| Crystal | Symmetry | Case | Method | Volume [Å³/atom] | measured |
|---|---|---|---|---|---|
| orthorhombic Ru8WTi | Amm2, orthorhombic | spin-restricted | r²SCAN | 14.0 | - |
| Ruddlesden–Popper V2Sr3O7 | - | - | r2SCAN+U+rVV10 | 12.5 | - |
| orthorhombic NiLiN | Pmc2_1, orthorhombic | - | r²SCAN | 12.7 | - |
| NiCl2 | R-3m | - | GGA-PBE | 23.5 | volume = 20.31 Å³/atom (diffraction) |
| Na4FeO2F3 | R-3m | - | r2SCAN+U | 11.3 | - |
| monoclinic MnCrB8 | P2/m, monoclinic | - | r²SCAN | 7.2 | - |
| monoclinic ordered PdIn0.5Ga0.5 | P2_1, monoclinic | - | r²SCAN | 16.4 | - |
| trigonal TiOF2 | P3_121, trigonal | - | r²SCAN | 13.8 | - |
| monoclinic Rh3Lu2Ge5 | C2/c, monoclinic | - | r²SCAN | 17.3 | - |
| triclinic WCu2O5 | P-1, triclinic | - | r²SCAN | 11.4 | - |
| monoclinic Fe2La2Si2C | C2/m, monoclinic | - | r²SCAN | 18.3 | - |
| orthorhombic ErSeI | Pmmn, orthorhombic | - | GGA-PBE | 40.0 | - |